First-principles data

With mBEEF, we obtain for Ti2MnRh2CuGa2 [P-4m2] a volume of 13.3 Å3/atom.

Calculations on Ge5SiC4 [Imm2] (at 9 GPa) with GGA-PBEsol yield a volume of 12.7 Å3/atom.

In the lab, YSi2 (P6/mmm) shows a volume of 17.71 Å³/atom (diffraction). With r²SCAN, we obtain for AlB2-type YSi2 a volume of 19.1 Å3/atom.

Calculations on MnPb3O8 [R-3m] with rev-vdW-DF2 yield a volume of 13.2 Å3/atom.

With r²SCAN, we obtain for Fe6TlGe [P4/mmm] a volume of 13.3 Å3/atom.

Calculations on Hf2 Si4 Ta1 V1 [Pmmm] with r²SCAN yield a volume of 15.7 Å3/atom.

Calculations on Co9 Fe1 Ti2 [P4/mmm] with PET-OMat-S (machine-learned potential) yield a volume of 11.4 Å3/atom.

Calculations on Fe1 P1 Pd1 [P4/nmm] with PET-OMat-S (machine-learned potential) yield a volume of 12.9 Å3/atom.

With LDA, we obtain for Be6 Cd1 Hg1 S8 [F-43m] a volume of 16.2 Å3/atom.

With rev-vdW-DF2, we obtain for CoNiCl6 [P-31m] (+2% uniaxial strain along [0001]) a volume of 21.4 Å3/atom.

With r²SCAN, we obtain for BaLuP2O8 [P-3m1] (at 8 GPa) a volume of 14.3 Å3/atom.

Calculations on Ga1 In2 Mg3 Sr3 [P-62m] with r2SCAN+SOC yield a volume of 29.6 Å3/atom.

With HSE, we obtain for Ba1 O3 Sr2 [C2/c] a volume of 18.5 Å3/atom.

Calculations on C1 Ge1 [P6_3/mmc] (uniaxially strained by -2.4% along [0001]) with LDA yield a volume of 15.1 Å3/atom.

Calculations on Al1 C2 Ta1 W2 [P6_3/mmc] with PET-OMat-S (machine-learned potential) yield a volume of 12.7 Å3/atom.

Calculations on Ca4 O10 Zr3 [I4/mmm] (at a pressure of 2 GPa) with rigid-ion Morse (force field) yield a volume of 14.1 Å3/atom.

Calculations on S1 Se1 Zr1 [P-4m2] with PET-MAD-S 1.6 (machine-learned potential) yield a volume of 25.2 Å3/atom.

With r²SCAN, we obtain for Ag1 Al1 Cu3 Ni3 [R3m] a volume of 12.0 Å3/atom.

In the lab, TiN (Fm-3m) shows a volume of 9.49 Å³/atom (diffraction). With r²SCAN, we obtain for TiN [P-6m2] a volume of 9.8 Å3/atom.

Calculations on C1 Mg2 N1 Ti4 [P-3m1] with GGA-PBEsol yield a volume of 14.8 Å3/atom.

Calculations on Ca3 Mg1 Zn3 [Imm2] with WC yield a volume of 24.5 Å3/atom.

With GGA-PBEsol, we obtain for B2 Ba1 Ir2 [I4/mmm] a volume of 17.3 Å3/atom.

With GGA-PBEsol, we obtain for Pb3 Se2 Sn1 Te2 [P4/mmm] (uniaxially strained by +1.5% along [110]) a volume of 30.8 Å3/atom.

Calculations on Ge2 Pt1 Ru1 Si2 [R-3m] with r²SCAN yield a volume of 16.4 Å3/atom.

Calculations on Ag1 Ba1 Zn6 [P4/mmm] with r²SCAN yield a volume of 20.5 Å3/atom.

Calculations on NbPt [P4/nmm] with GGA-PBEsol yield a volume of 16.4 Å3/atom.

Calculations on K1 O2 Sc1 [P6_3/mmc] (at a pressure of 10 GPa) with HSE yield a volume of 12.7 Å3/atom.

Calculations on Cr1 Ir3 [Cmcm] with r²SCAN yield a volume of 13.5 Å3/atom.

With MS-PBEl, we obtain for Ga3PBi2 [P4/mmm] a volume of 22.3 Å3/atom.

With HSE, we obtain for Co3 Cu1 Nb2 [R-3m] ((10-10)-plane biaxial strain: -1%) a volume of 12.5 Å3/atom.

When unstrained Nb (Im-3m) is measured, the volume is 18.07 Å³/atom (diffraction). Calculations on Nb [Im-3m] (uniaxially strained by -1% along [001]) with GGA-PBEsol yield a volume of 17.5 Å3/atom.

Calculations on Ag1 B2 F8 Ni1 [P-3m1] with r²SCAN yield a volume of 13.3 Å3/atom.